DFT results

Li3Au (space group Fm-3m) by GGA-PBE -> DOS within ~0.2 eV of E_F 0.337 states/eV per atom, average v_F 7.122 10⁵ m/s
half-Heusler LiZnP, -0.5% uniaxial strain along [001] by GGA-PBEsol -> cell volume per atom 15.3 Å³ per atom [lab value: unstrained LiZnP (F-43m): volume 16.08 Å³/atom (diffraction)]
rutile SnO2 (space group P42/mnm), -2% biaxial strain in the (001) plane by PBEsol+D3 -> cell volume per atom 12.1 Å³ per atom [lab value: unstrained SnO2 (P42/mnm): volume 11.91 Å³/atom (diffraction)]
NbFeSb half-Heusler, at 6 GPa by GGA-PBEsol (remark: without LO-TO splitting) -> top zone-centre optical mode 287 cm-1
ZnTe by PBEsol on HSE06 bands with spin–orbit coupling -> electron mobility (directional average, 300 K) 1411 cm²/Vs, isotropically averaged hole mobility (T = 300 K) 167.1 cm²/Vs [lab value: electron mobility 340 cm²/(V s) (sphalerite, 298 K), hole mobility 0.01 m²/(V s) (300 K, p-type)]
RuCuAl2 (space group P4/mmm) by r²SCAN -> bulk modulus K 173 GPa
LiBr (space group F-43m) by rSCAN -> cell volume per atom 25.1 Å³ per atom [lab value: LiBr (Fm-3m): volume 20.81 Å³/atom (diffraction)]
BaAu2 (space group P6/mmm), -0.5% biaxial strain in the (10-10) plane by LDA -> DOS within ~0.2 eV of E_F 0.334 states/eV per atom, average v_F 6.104 10⁵ m/s
wurtzite ZnS (space group P63mc), +1.5% biaxial strain in the (0001) plane by HSE06@PBE -> calculated smallest direct gap 3.402 eV [lab value: unstrained ZnS (2H, P63mc): band gap 3.91 eV (2 K, gap at Gamma)]
TiInN2 (space group P4/nmm), 2 + 2 superlattice by r²SCAN -> cell volume per atom 11.2 Å³ per atom
cubic BAs by GLLB-SC -> m_h* (harmonic average over directions) 0.232 m0
MgZnO2 (space group P3m1), +1% biaxial strain in the (0001) plane by rigid-ion Morse (force field) -> E_strained − E_unstrained 1.036 meV/atom, average in-plane normal stress (+ tensile, − compressive) 1.337 GPa
L12 Ni3Ge (space group Pm-3m) by GGA-PBEsol (remark: doubtful) -> electron-phonon resistivity at 300 K 36.7 uOhm cm
zinc-blende BP, +1% uniaxial strain along [111], other dimensions held by GGA-PBEsol -> E_strained − E_unstrained 1.303 meV/atom, σ_uniaxial (tensile > 0) 4.100 GPa
ScAlN2 (space group P3m1) by LAK (remark: doubtful) -> electron band mass 0.85 m0
Ca2PI (space group R-3m), -0.8% biaxial strain in the (11-20) plane by GGA-PBEsol (remark: without LO-TO splitting) -> top zone-centre optical mode 261 cm-1
LiH (space group Fm-3m) by GGA-PBE -> calculated bandgap energy 2.98 eV
m-LaNbO4, at 12 GPa by PET-OMAD-S (machine-learned potential) -> G_H 37.12 GPa, E_VRH 103.5 GPa, ν_H 0.394, longitudinal sound velocity v_l (polycrystalline) 5.746 km s⁻¹, v_t (polycrystal) 2.400 km s⁻¹, θ_D from elastic constants 346.4 K
rutile-type RuO2, +1% uniaxial strain along [001] by LDA -> DOS within ~0.2 eV of E_F 0.550 states/eV per atom, E_strained − E_unstrained 1.311 meV/atom, σ_uniaxial (tensile > 0) 4.522 GPa
alpha-GeTe (space group R3m) by r²SCAN -> m_h* (harmonic average over directions) 0.211 m0 [lab value: hole mass 0.3 m_e (2e+20 carriers per cm³, density-of-states)]
w-BN (space group P63mc), +1.6% biaxial strain in the (11-20) plane, other dimensions held by GW (G₀W₀@PBEsol) -> calculated smallest direct gap 10.07 eV [lab value: BN (hexagonal (layered), P63/mmc): smallest direct gap 6.42 eV (film, 300 K, photocurrent excitation spectroscopy)]
GaAlN2 (space group P3m1), +1% biaxial strain in the (0001) plane by PET-OMAD-S (machine-learned potential) -> E_strained − E_unstrained 2.905 meV/atom, average in-plane normal stress (+ tensile, − compressive) 4.213 GPa
GaAlP2 (space group P3m1), +1% uniaxial strain along [0001] by PET-OMat-S (machine-learned potential) -> E_strained − E_unstrained 1.001 meV/atom, σ_uniaxial (tensile > 0) 1.560 GPa
zinc-blende GaP (space group F-43m), -1.2% biaxial strain in the (001) plane by LDA -> m_h* (harmonic average over directions) 0.201 m0 [lab value: unstrained GaP (sphalerite, F-43m): hole mass 0.67 m_e]